Simulation summary

DFT (r2SCAN) predicts that cubic Ta₇Al (Im3̄m) has a density of 15.17 g/cm³, an energy above competing phases of 56 meV/atom, a cohesive energy of 7.48 eV/atom and a states at Fermi level of 0.96 per eV per atom.
DFT (r2SCAN) gives orthorhombic Ca₂In (Pnma) an elongation of the equilibrium shape of 1.01, a flatness of the equilibrium shape of 1.081, a share of the equilibrium shape on its main form of face of 20 %, a mean surface energy of the equilibrium shape of 0.69 J/m², a formation energy of a 5 nm particle of -0.296 eV per atom and a sphericity of the equilibrium shape of 0.96.
DFT (r2SCAN) predicts that Sn2SeS (Pmc21) has an electronic permittivity by r2SCAN of 13.86.
DFT-LDA gives monoclinic La₂Ir₂Si (C2/c) a formation energy of -0.84 eV per atom.
DFT (r2SCAN) gives the (20-1) surface of Ag2Au2In (C2/c) a work function of 4.64 eV.
r2SCAN+rVV10 predicts that trigonal Sn₂Sb₂Se₅(0001) (P3̄m1) has an ionization potential of 5.34 eV.
DFT (r2SCAN) predicts that the (310) surface of Ho3Tl5 (Cmcm) has a surface energy of 0.83 J/m².
r2SCAN+rVV10 gives monoclinic Hg₂ZnTe₃ (Cc) a density of 7.28 g/cm³, an energy above competing phases of 5 meV/atom and a cohesive energy of 2.06 eV/atom.
In the lab, NdTiGe (P4/nmm) shows a volume of 22.06 Å³/atom (diffraction). DFT (r2SCAN) predicts that tetragonal NdTiGe (P4/nmm) has a volume of 22.7 Å³ per atom.
DFT (r2SCAN) predicts that trigonal V₂₄Mo₂₄C₂₄F (P31m) (non-spin-polarized) has a density of 7.54 g/cm³, a cohesive energy of 6.24 eV/atom and a states at Fermi level of 0.492 per eV per atom.
DFT (r2SCAN) predicts that cubic VOs (Pm3̄m) has a formation energy of -0.32 eV per atom.
DFT (r2SCAN) predicts that monoclinic V₅Se₈(111̄) (C2/m) (remark: on (11−1), next to Se and V) has a barrier to splitting adsorbed N2 in r2SCAN of 4.83 eV, a barrier to splitting gaseous N2 in r2SCAN of 4.58 eV, an energy of N2's fragments side by side in r2SCAN of 3.58 eV and a transition-state energy for splitting N2 in r2SCAN of 4.579 eV.